Computed values

Within r2SCAN+rVV10, the (101) surface of Fe2Ni3Cu in P4/mmm (12.1 Å film) is found to have a net moment of 1.30 μB per atom.

Within vdW-DF, a free-standing 2D crystal of Co2 Ta1 Te3 in P2<sub>1</sub>/m, monoclinic (2 layers) is found to have a density of states within about 0.2 eV of the Fermi level of 0.653 states/eV per atom, a spin polarisation near the Fermi level of -46.89 % and a largest spin moment on one atom of 1.281 μB.

Within HSE, Hg3 S1 Te2 in C2, monoclinic is found to have a computed band gap of 1.08 eV.

a (100)-oriented Ga3 Pt1 Sr1 surface in I4mm, tetragonal (6.5 Å film) was studied in HSE, where its work function equals 3.78 eV.

Ga replacing Si (next to 6 Pd and 3 Zr) in Pd1 Si1 Zr1 in P31m, trigonal (1 in 9) was studied in MS-PBEl (remark: doubtful: it includes the strain energy of another functional's geometry), where its substitution energy equals 0.33 eV.

Within TM, a (110)-oriented ordered InAs<sub>0.5</sub>Sb<sub>0.5</sub> surface in Pmc2<sub>1</sub>, orthorhombic (15.4 Å film) is found to have an ionization potential of 4.70 eV.

RuNiSi in Pnma was studied in HSE, where its computed band gap equals 0.00 eV.

Sc4Au3Ge in R-3m was studied in PET-MAD-S 1.6 (machine-learned potential), where its bulk modulus equals 92 GPa.

Within MACE-MPA-0+D3(BJ) (machine-learned potential), Bi1 Ca1 O3 in R3, rhombohedral is found to have a bulk modulus of 100 GPa.

a (0001)-oriented Nb4 W3 surface in R-3m, rhombohedral (19.4 Å film) was studied in WC (remark: doubtful), where its density of states within about 0.2 eV of the Fermi level equals 0.708 states/eV per atom.

Within r2SCAN+SOC, Mo13 V2 in P-1, triclinic is found to have a computed band gap of 0.00 eV.

A neutral Pd vacancy (next to 8 Pd and 4 Te) in TaPd6Te in P4/mmm (32-atom cell, from the pure elements) was studied in r2SCAN-L (remark: doubtful: it includes the strain energy of another functional's geometry), where its defect formation energy equals 0.35 eV.

Within r²SCAN, B4 La3 in Immm, orthorhombic is found to have a lattice constant a of 3.184 Å, a lattice constant b of 3.885 Å and a lattice constant c of 22.40 Å.

The (11-20) surface of Co2Pd2Ni in R3m (5.2 Å film) was studied in HSE (remark: doubtful: the run may have ended in a false, metastable or unconverged electronic or spin state), where its density of states within about 0.2 eV of the Fermi level equals 0.261 states/eV per atom, its spin polarisation near the Fermi level equals -3.81 % and its largest spin moment on one atom equals 2.241 μB.

Ag1 Cu3 Mo2 Pd10 in Amm2, orthorhombic was studied in GGA-PBEsol (remark: doubtful: it relaxed to a cell whose proportions differ from the given one's by over 8%), where its density of states within about 0.4 eV of the Fermi level equals 0.766 states/eV per atom and its energy of mixing from MoPd5Ag2 and MoPd5Cu2 in the I4/mmm structure equals 15.66 meV/atom.

Within GGA-PBEsol, a (010)-oriented B2 Fe1 Mn1 surface in Amm2, orthorhombic (4.3 Å film) is found to have a net moment of 0.91 μB per atom.

C replacing O (site 1 of 2) in trirutile ZnTa<sub>2</sub>O<sub>6</sub> (8.33% C) was studied in GGA-PBEsol, where its computed gap between filled and empty levels equals 0.336 eV.

a (11-20)-oriented F6 Mn1 Ni1 surface in R-3, rhombohedral (4.9 Å film) was studied in HISS, where its largest spin moment on one atom equals 3.336 μB.

CoCrP2 in P21/m was studied in r²SCAN (remark: doubtful: it includes the strain energy of another functional's geometry), where its energy of formation equals -0.46 eV per atom.

La substituting for Ta in wolframite-type GaTaO4 in P2/c (1 in 8) was studied in r2SCAN-L, where its computed widest gap near the Fermi level equals 3.244 eV and its computed gap between filled and empty levels equals 0.226 eV. When undoped GaTaO4 (P2/c) is measured, the band gap is 4.61 eV (powder, diffuse reflectance).

A neutral vacancy on the Mg sublattice in Co1 F5 Mg1 in C2/c, monoclinic (28-atom cell, from the pure elements) was studied in HSE (remark: not the ground state; doubtful: it includes the strain energy of another functional's geometry), where its defect formation energy equals 13.69 eV.

A neutral vacancy on the Cu sublattice in Cu1 Mg3 Sr1 in P2<sub>1</sub>/m, monoclinic (60-atom cell, from the pure elements) was studied in BLYP (remark: doubtful: it includes the strain energy of another functional's geometry), where its defect formation energy equals 0.64 eV.

YbTl3 in Pm-3m was studied in SevenNet-l3i5 (machine-learned potential), where its volume equals 28.5 Å³ per atom.

Within r2SCAN+D3(BJ)-ATM, a neutral vacancy on the Ga sublattice in Ga2 In1 Ti5 in I4/mcm, tetragonal (32-atom cell) is found to have a density of states within about 0.4 eV of the Fermi level of 1.069 states/eV per atom.

Zr replacing La (site 1 of 2) in Ca1 La5 S8 in I-4, tetragonal (1 in 10) was studied in mBEEF, where its density of states within about 0.4 eV of the Fermi level equals 0.285 states/eV per atom.

Within SevenNet-l3i5 (machine-learned potential), a (110)-oriented Fe1 Ta5 surface in P4/mmm, tetragonal (9.0 Å film) is found to have a surface energy of 1.77 J/m².

Within r²SCAN, LiFePb2O6 in R3 (remark: doubtful: the run may have ended in a false, metastable or unconverged electronic or spin state) is found to have a lattice constant a of 5.359 Å, a lattice constant c of 13.82 Å, a density of 8.305 g/cm³ and a mean distance to the nearest neighbour of 1.960 Å.

Within GGA-PBEsol, ordered Sc<sub>0.75</sub>Al<sub>0.25</sub>N in P-43m, cubic is found to have a volume of 13.2 Å³ per atom.

A free-standing 2D crystal of Mo1 S3 Ta1 Te1 in P2/m, monoclinic (3 layers) was studied in r2SCAN+rVV10, where its density of states within about 0.2 eV of the Fermi level equals 0.477 states/eV per atom.

Within MS-PBEl, a (010) film of Sc6SiSe5 (about 12 Å thick ({110} on the underlying cubic axes), with Al for the outermost Sc) is found to have a density of states within about 0.2 eV of the Fermi level of 0.311 states/eV per atom.

The (110) surface of BaSiF6 in Fm-3m (6.0 Å film) was studied in HSE, where its computed band gap equals 7.47 eV.

Pb5S3SeTe in Imm2 was studied in GGA-PBEsol (remark: without LO-TO splitting), where its top optical phonon equals 212 cm⁻¹.